Computed values

compound, space group, system, functional, remark, result, experiment
NaCl-type scandium monoselenide, -, -1.5% biaxial strain in the (111) plane, r²SCAN, -, cell length a 5.447 Å; volumetric mass density 5.096 g cm⁻³; mean NN distance 2.724 Å; shortest bond length from Sc to its first coordination sphere 2.724 Å; longest center-to-vertex distance in the Sc coordination polyhedron 2.724 Å; lattice strain Δd/d_0 of the (111) planes 1.755 %, "unstrained ScSe (NaCl type, Fm-3m): a = 5.398 Å (298 K)"
In5P2As2Sb, C2, -, GGA-PBEsol, -, Debye temperature Θ_D from the average sound velocity 244.0 K, -
Co2Pt, Cmcm, -3.6% uniaxial strain along [100], PBEsol+DMFT, -, largest paramagnetic-state d-shell local moment at long times 0.965 μB; largest instantaneous d-shell magnetic moment 1.686 μB; quasiparticle mass renormalization 2.310, -
AsS, P-3m1, -, LDA, doubtful: it relaxed to a cell whose proportions differ from the given one's by over 8%, average volume per atom 19.2 Å³ per atom, "AsS (P21/c): volume 24.89 Å³/atom (293 K, diffraction)"